Simulation summary

Compound, Symmetry, System, Functional, Result, expt.
TlLaS₂, "R3̄m, no. 166", -, HSE06, theoretical E_gap 2.58 eV, -
InGaTeO₆, "P321, no. 150", -, r²SCAN, "maximum thickness-mode coupling k_t² for longitudinal bulk acoustic waves 0.0 %; maximum longitudinal piezoelectric coefficient d_33 0.6 pC/N; maximum longitudinal piezoelectric stress coefficient 0.08 C/m²; maximum e31,f 0.23 C/m²; highest longitudinal piezoelectric g constant 5.8 mV m/N; (e31,f²/ε)_max 0.5 GPa", -
B20 RhSi, "P2₁3, no. 198", "gap: HSE06, wavelength: 365, period: 100, width: 30, height: 150", "PBEsol, with independent particles", index of refraction of the film at 365 nm 3.12; imaginary refractive index k of the film at 365 nm 2.06, -
o-Zr₃N₄, -, -, "r²SCAN with independent particles and HSE06's gap, where absorption reaches 1 per μm", absorption onset (α = 1 μm⁻¹) 2.18 eV, -
ilmenite-type ZnTiO3, R-3, -, perturbation theory (r²SCAN), ε_∞ (AMSET input) 5.3, -
K₄ThO₄(2 0 3̄) surface, "C2/m, no. 12", -, r²SCAN, surface formation energy 0.27 J m-2, -
zinc-blende ZnSe, "F4̄3m, no. 216", -, Boltzmann equation in r²SCAN, "ratio of coherence conductivity κ_c to total lattice thermal conductivity κ_L at 300 K (BTE with the r2SCAN functional) 1.00 %; lattice thermal conductivity anisotropy ratio κ_max/κ_min at 300 K (BTE, r2SCAN) 1.00; smallest principal value of the lattice thermal conductivity tensor at 300 K from the Boltzmann transport equation with r²SCAN 19.69 W m-1 K-1; mean phonon Γ/ω at 300 K (r2SCAN BTE) 1.00 %; Tr(κ_L)/3 (r2SCAN, T = 300 K) 19.7 W m-1 K-1", thermal conductivity = 19 W/(m K) (300 K)
Ta2Se2S, P21/m, -, r²SCAN, atomic volume 19.6 A^3/atom, -